Calculated properties

| Formula | Space group | Method | Mean atomic volume [Å^3/atom] | expt. |
|---|---|---|---|---|
| MnP-type NiSi | Pnma, #62 | PBEsol | 11.8 | volume 12.10 Å³/atom (diffraction) |
| Ca3CdO4 | Pm-3m | r2SCAN | 13.6 | - |